{"formula": "Mo4S5Se3", "sg": "P3m1, #156", "case": "(0001) in-plane biaxial strain of -2%", "xc": "rev-vdW-DF2", "orientationally averaged effective hole mass (harmonic average) [m0]": 1.839, "E_strained − E_unstrained [meV per atom]": 12.59, "average in-plane stress (tensile positive) [GPa]": -5.359}
{"formula": "perovskite lanthanum lutetium oxide", "case": "constrained to the LaInO3 lattice", "xc": "DFT-PBE", "⟨dNN⟩ [Å]": 2.228, "mean Lu-site bond distance (CN = 6) [Å]": 2.204}
{"formula": "Ge4Mo3Si4V", "sg": "Imm2, #44", "case": "(001) in-plane biaxial strain of +1.2%", "xc": "DFT-PBEsol", "calculated band-gap energy [eV]": 0.00}
{"formula": "Al3AsGaSb3", "sg": "Cm, #8", "case": "(100) in-plane biaxial strain of -2%", "xc": "PET-OMAD-S (machine-learned potential)", "volume [Å^3/atom]": 26.6}
{"formula": "AlAsNi2", "sg": "Pmc2_1, #26", "xc": "DFT-PBE", "DOS within ~0.2 eV of EF [states/eV per atom]": 0.347}
{"formula": "GePt2Si", "sg": "Pmc2_1, #26", "case": "(001) in-plane biaxial strain of -1%", "xc": "DFT-PBE", "volume [Å^3/atom]": 16.0}
{"formula": "CoCs3CuO4", "sg": "Cmcm, #63", "xc": "DFT (r2SCAN)", "net magnetization [μB per atom]": 0.33}
{"formula": "rock-salt scandium nitride", "experiment": "volume 11.46 Å³/atom (diffraction)", "xc": "LAK", "volume [Å^3/atom]": 11.6}
{"formula": "CdCrTe2", "sg": "R3m, #160", "xc": "PET-OMat-S (machine-learned potential)", "remark": "without LO-TO splitting", "ω_max(Γ) [cm^-1]": 193}
{"formula": "Cs3RbClI3", "sg": "R-3m", "xc": "DFT (r2SCAN)", "calculated lowest direct bandgap [eV]": 4.405}
{"formula": "N2NbRu", "sg": "P2/m, #10", "xc": "DFT (LDA)", "DOS within ~0.4 eV of EF [states/eV per atom]": 0.410}
{"formula": "manganese bromide", "case": "nanosheet, both in-plane lattice constants changed by +0.5%", "xc": "DFT-PBE", "remark": "without LO-TO splitting", "ω_max(Γ) [cm^-1]": 216}
{"formula": "SeTe3Zn4", "sg": "I-42m, #121", "xc": "PBE+D3", "electron band mass [m0]": 0.09}
{"formula": "beta-Si3N4", "sg": "P63/m", "case": "+2.25% biaxial strain in the (11-20) plane", "experiment": "Si3N4 (amorphous): electron mass 0.5 m_e (film, approximate value)", "xc": "PBE+D3(BJ)", "electron band mass [m0]": 0.50}
{"formula": "Au6CsRbS4", "sg": "Cm, #8", "xc": "DFT-PBE", "volume [Å^3/atom]": 30.7}
{"formula": "AgGaSSe", "case": "nanosheet", "xc": "DFT-PBE", "remark": "doubtful", "work function Φ [eV]": 4.78}